Computed values

CuVSeTe (No. 25)
functional: GGA-PBE
net magnetic moment μ: 0.00 μB per atom

TaHf2C2Si (No. 156), in the unit cell of TaTi2C2Si
functional: rev-vdW-DF2
calculated band gap: 0.00 eV

TiNbRuAl (F-43m), at 2.5 GPa
functional: GGA-PBE
unit cell dimension a: 6.305 Å
volumetric mass density: 7.124 g/cm³
mean nearest-neighbour (NN) spacing: 2.730 Å
minimum first-shell distance around Ti: 2.730 Å
longest center-to-vertex distance in the Ti coordination polyhedron: 2.730 Å
(V − V_0)/V_0: -1.417 %

HfSSe, 2D sheet
functional: GGA-PBEsol
electron effective mass: 0.35 m_e

MgZn2O3 (No. 156)
functional: HSE06@PBE
calculated band gap: 3.09 eV
measured: MgZn2O3 (alloy, P63mc): band gap 3.99 eV (film, optical transmission)

Cu5NiSn2 (No. 25)
functional: GGA-PBEsol
DOS(E_F): 0.349 states/eV per atom

NaPt3B (No. 191)
functional: PET-OMat-S (machine-learned potential)
formation energy per atom: -0.44 eV/atom

HfPtS2Se2 (P3m1)
functional: DFT-LDA
formation energy per atom: -0.99 eV/atom

Ta2W2C3N (No. 42), biaxial ε_∥ = -4.5%, (001) plane
functional: GGA-PBE
longest center-to-vertex distance in the N coordination polyhedron: 2.208 Å
lattice strain perpendicular to the (001) planes: 2.974 %

half-Heusler TiNiSi
functional: GGA-PBE
formation energy per atom: -0.76 eV/atom

ilmenite-type ZnSnO3 (R-3)
functional: r2SCAN meta-GGA
calculated band gap: 2.20 eV
measured: optical gap 3.7 eV (at an unstated temperature, by optical absorption)

WMoTe4, 2D sheet
functional: revPBE
calculated minimum direct band gap: 1.024 eV